Computed values

[GGA-PBEsol] MgSO4 [Cmcm, orthorhombic]: volume per atom = 11.0 A^3/atom; vs measured: volume 10.96 Å³/atom (4 K, diffraction)
[GGA-PBE] HfTaFe4 [P63mc]: volume per atom = 13.7 A^3/atom